Calculated properties

AlScGaN₃(110) surface [No. 107], 6.5 Å film by PET-OMat-S (machine-learned potential) → surface formation energy 0.9 J/m²
CdBiS₂Cl [No. 62] by DFT (PBEsol) → V/N 23 Å³ per atom [lab value: volume 23.76 Å³/atom (293 K, diffraction)]
Li3Cl2I [I4/mmm], (100) surface, 9.7 Å film by LAK (remark: doubtful: the cell's symmetry or starting geometry may have kept it from a lower structure) → CBM depth below vacuum 1.7 eV
rocksalt ScAs [No. 225], neutral scandium monovacancy (V_Sc), 32-atom cell by DFT (PBEsol) → N(E) within ~0.4 eV of EF 0.255 states/eV per atom
Pt(001) surface [No. 225], 3.9 Å film by DFT (PBEsol) → N(E) within ~0.2 eV of EF 1.766 states/eV per atom
FeCo2Ni3 [P4mm], (110) surface, 5.2 Å film by AM05 → WF 4.6 eV
TiTaNbC₃(010) surface [No. 44], 4.4 Å film by DFT (PBE) → N(E) within ~0.2 eV of EF 0.437 states/eV per atom
HfPdAl(110) surface [No. 216], 10.9 Å film by DFT-LDA (remark: doubtful: it includes the strain energy of another functional's geometry) → surface formation energy 1.8 J/m²
Sb3GaSe4Te2, sheet by HSE06 hybrid DFT → calculated max. energy gap near EF 0.861 eV, calculated electronic gap between occupied and empty levels 0.861 eV
Zn₅S₂Se₂Te [No. 119] by DFT (PBE) → E_f -0.7 eV per atom
InGaAsSb(112̄0) surface [No. 156], 8.7 Å film by DFT (PBEsol) → calculated VBM–CBM gap 0.9 eV
ZrSi2 [Cmcm], (001) surface, 5.5 Å film by DFT (PBE) → calculated VBM–CBM gap 0.0 eV [lab value: bulk ZrSi2 (Cmcm): band gap 0 eV (metallic, no gap)]
Hf₂SnSiO₈ [No. 119], silicon-site boron (B_Si), 1 in 4 by DFT (PBEsol) (remark: doubtful: it includes the strain energy of another functional's geometry) → substitution energy E_sub 3.7 eV
LuAlO3 [R-3c] by HSE06@PBE → calculated VBM–CBM gap 6.9 eV
CsBi₂ [No. 227], bismuth-site magnesium (Mg_Bi), 1 in 16 by DFT (PBEsol) → a 9.593 Å, average distance from the dopant site to its 6 nearest neighbors 3.306 Å, volume change per atom -0.903 %
In₆SbAs₂P₃(101̄0) surface [No. 157], 19.5 Å film by r²SCAN+D3(BJ) → CBM depth below vacuum 4.1 eV
Mg₂Cu₃Ag [No. 166] by WC → E_f -0.1 eV per atom
VTaC₂(112̄0) surface [No. 166], 9.2 Å film by DFT (PBE) → mean nearest-neighbour distance 2.091 Å, film thickness (nucleus to nucleus) 7.781 Å, smallest interatomic separation 1.964 Å
GaBNSb [No. 160], neutral interstitial hydrogen atom (Hᵢ), 28-atom cell, from the pure elements by SevenNet-l3i5 (machine-learned potential) (remark: doubtful: it includes the strain energy of another functional's geometry) → defect formation enthalpy ΔHf 0.2 eV
HfO₂, (100)-oriented film, about 9 Å thick, with Sn for the outermost Hf by DFT (PBEsol) → CBM depth below vacuum 5.1 eV
Mn₉AgIr₂N₃ [No. 164] by SevenNet-l3i5 (machine-learned potential) → V/N 12 Å³ per atom
Nb6InSn [Pm-3] by DFT (PBEsol) (remark: doubtful: the average over energy may be far from the value at the Fermi level itself, and can even change the other way) → N(E) within ~0.4 eV of EF 1.213 states/eV per atom
Pb₃ZrTiSnO₉ [No. 6] by MACE-MPA-0 (machine-learned potential) → V/N 14 Å³ per atom
WCu5 [P6322] by DFT (PBEsol) → V/N 12 Å³ per atom
β-Li₂SO₄(100) surface, 8.1 Å film by PBE+D3(BJ) → surface formation energy 0.5 J/m²
HgZnTe2 [R3m] by DFT (PBE) → a 4.536 Å, length of lattice vector c 22.28 Å, volumetric mass density 6.539 g/cm3, mean nearest-neighbour distance 2.732 Å, smallest interatomic separation 2.674 Å
KYS₂(112̄0) surface [No. 166], 4.1 Å film by HSE06@PBE → calculated Eg^dir 4.084 eV
TiSe(001) surface [No. 62], 6.2 Å film by DFT (PBE) → N(E) within ~0.2 eV of EF 0.914 states/eV per atom
wulfenite (PbMoO₄) [No. 88], molybdenum-site niobium (Nb_Mo), 1 in 4 by SCAN (remark: doubtful: the moment doesn't fit the electron count, so bands are partly filled on this k-mesh) → cell spin magnetic moment 0.691 Bohr magnetons, largest local spin magnetic moment μ_spin 0.069 Bohr magnetons
V3ReS8, sheet by PBE+SOC → CBM depth below vacuum 5.8 eV
Cu2TlSe2 [I4/mmm], (100) surface, 3.8 Å film by BLYP (remark: doubtful: it includes the strain energy of another functional's geometry) → surface formation energy 0.0 J/m²
ZrTiS₂Se₂ [No. 164], selenium-site phosphorus (P_Se), 12.5% P by DFT-LDA → N(E) within ~0.4 eV of EF 0.242 states/eV per atom